First-principles data

Co3O4 (Fd-3m); PBE; largest spin moment on one atom: 2.287 μB; vs experiment: ordered moment = 3.26 μB (spinel, for Co, 4.2 K, Co2+ on tetrahedral A sites)
CeCu2Ge2 (I4/mmm, tetragonal); PBEsol; largest spin moment on one atom: 0.393 μB; vs experiment: ordered moment = 0.74 μB (ThCr2Si2 type, for Ce, incommensurate modulated order, neutron powder diffraction)
CsRbNi2Cl6 (P-6m2); r2SCAN; largest spin moment on one atom: 1.599 μB; energy of mixing from CsNiCl3 and RbNiCl3 in the P63/mmc structure: 2.431 meV/atom
Co3Sn2S2 (R-3m, rhombohedral); PBE; largest spin moment on one atom: 0.351 μB; vs experiment: ordered moment = 0.3 μB (rhombohedral shandite, for Co, earlier transport measurements as cited)
spinel ZnCr2Se4; PBE; largest spin moment on one atom: 2.964 μB; vs experiment: ordered moment = 3 μB (for Cr, 4.2 K)
FeOCl (P2/c, monoclinic); LDA+U; largest spin moment on one atom: 4.200 μB
ScFeO3 (R32, rhombohedral); BLYP (remark: not the ground state); largest spin moment on one atom: 4.052 μB; vs experiment: ScFeO3 (R3c): ordered moment = 3.71 μB (for Fe, roughly, at 5 K)
MnCdV2O7 (C2, monoclinic); LDA (remark: not the ground state); largest spin moment on one atom: 3.503 μB; energy of mixing from Mn2V2O7 and Cd2V2O7 in the C2/m structure: 2.529 meV/atom